First-principles data

Mn (elemental manganese) (#139) (under 6 GPa) was studied in DFT (PBEsol), where its atomic volume equals 10.2 A^3/atom. As measured, Mn (I-43m) at ambient pressure has a volume of 12.21 Å³/atom (298 K, diffraction).

Pb$_2$TeS (#115) was studied in PET-OMAD-S (machine-learned potential), where its atomic volume equals 39.8 A^3/atom.

Within PBE+U, Zn$_3$Co$_8$Gd (#160) is found to have an atomic volume of 13.4 A^3/atom.

TaSbO$_5$ (#12) was studied in DFT (PBE), where its atomic volume equals 14.1 A^3/atom.

Within DFT (PBEsol), Ti$_3$ZrSi$_3$Ge (#6) is found to have an atomic volume of 15.5 A^3/atom.

NiPtSi$_2$ (#26) (biaxial ε$_∥$ = +1.5%, (100) plane) was studied in DFT (PBE), where its atomic volume equals 13.9 A^3/atom.

Within DFT (PBE), LaAgOS (lanthanum silver oxysulfide) (#156) (+2.4% [1$\bar{1}$00] uniaxial strain) is found to have an atomic volume of 22.7 A^3/atom. When unstrained LaAgOS (P4/nmm) is measured, the volume is 18.53 Å³/atom (diffraction).

Within MACE-MPA-0 (machine-learned potential), rock-salt indium mononitride (#225) (+1.6% [001] uniaxial strain) is found to have an atomic volume of 13.0 A^3/atom. As measured, unstrained InN (P63mc) has a volume of 15.39 Å³/atom (diffraction).